Computed values

Q: What does r²SCAN give for GaInSc2 in Pmmm?
A: The maximum atomic magnetic moment μ_max is 0.31 μB, the saturation magnetisation μ_0M_s is 0.00 T, the absolute spin polarisation at the Fermi level is 0.0 % and the energy gain of the FM state over the most stable alternative spin configuration is -6 meV per magnetic atom.

Q: What does PBE give for BeNa2Cl4 in Cmcm?
A: The cell volume per atom is 24 Å³/atom.

Task: estimate the r²SCAN result for TiSi5O12 in I-4.
Answer: ΔHf -3.0 eV/atom

Q: What does r²SCAN give for CrFeMn2O6 in R3?
A: The cell volume per atom is 10 Å³/atom.

Q: What does r2SCAN+U give for WOsLiO6 in P-421m?
A: The maximum atomic magnetic moment μ_max is 1.10 μB, the saturation magnetisation μ_0M_s is 0.00 T and the energy gain of the FM state over the most stable alternative spin configuration is -192 meV per magnetic atom.

Task: estimate the HSE06 result for Ag2HgSnSe4 in I222.
Answer: calculated band-gap energy 1.2 eV

Q: What does r²SCAN give for K2Cu2TiSe4 in P42/mcm?
A: The cell volume per atom is 25 Å³/atom.

Q: What does a Pourbaix diagram (r2SCAN, with tabulated energies of ions and oxides) give for Chevrel-phase Mo6LaSe8?
A: The fraction of atoms, not counting oxygen and hydrogen, that pass into solution or the gas phase at pH 0 and a potential of 0 V is 20 %, the volume ratio of oxygen-containing solid products to the parent phase at pH 0 and 0 V is 0.0 and the ΔG_pbx (pH 0, 0 V) is 0.46 eV/atom.

Task: estimate the r²SCAN result for Rh3Fe2YSb3 in Imm2.
Answer: ΔHf -0.5 eV/atom

Task: estimate the r2SCAN+U result for VFe2O5 in P4122.
Answer: cell volume per atom 12 Å³/atom

Q: What does r²SCAN give for IrNa2As in Cmcm?
A: The ΔHf is -0.3 eV/atom.

Q: What does r²SCAN give for BiAuBa in P63/mmc?
A: The cell volume per atom is 33 Å³/atom.
In experiments on BiAuBa (P63/mmc), the volume is 31.84 Å³/atom (diffraction).

Task: estimate the r2SCANh result for BiLa2H3 in P-3m1.
Answer: ΔHf -0.9 eV/atom

Task: estimate the r2SCAN+rVV10 result for AgBa2BS4 in Amm2.
Answer: ΔHf -1.5 eV/atom

Q: What does r²SCAN give for Si3P2H6 in I213?
A: The electronic part of the relative permittivity at the r²SCAN level is 2.80.

Task: estimate the r²SCAN result for Zn2MnBa2P2O2 in I4/mmm (remark: the magnetic order is undecided).
Answer: maximum atomic magnetic moment μ_max 3.93 μB, saturation magnetisation μ_0M_s 0.00 T, absolute spin polarisation at the Fermi level 0.0 % and energy gain of the FM state over the most stable alternative spin configuration -2 meV per magnetic atom

Task: estimate the r2SCAN+rVV10 result for MnCrO4H in P21.
Answer: density ρ 4.94 g/cc, formation energy with respect to competing phases 26 meV per atom and cohesion energy 4.99 eV/atom

Q: What does PBE give for Be2B2O5 in C2/c?
A: The ΔHf is -2.5 eV/atom.

Task: estimate the r²SCAN result for Li2BaCr2O8 in R-3.
Answer: Vox vs. Li 4.08 V, cathodic limit vs. Li 2.65 V, first-step Li extraction capacity 70 mAh/g and Q_red (first step, Li uptake) 70 mAh/g

Q: What does r²SCAN give for scheelite-type BiLiF4?
A: The net magnetization is 0.0 Bohr magnetons per atom.

Q: What does r²SCAN give for V5SiB2 in I4/mcm?
A: The ΔHf is -0.8 eV/atom.

Q: What does r2SCAN+U give for V2MnO7 in P21/c?
A: The net magnetization is 0.0 Bohr magnetons per atom.

Task: estimate the HSE06 result for AlKH3 in R-3m.
Answer: calculated smallest direct gap 4.20 eV

Q: What does r²SCAN give for HgMg4Li5 in P2/m?
A: The cell volume per atom is 20 Å³/atom.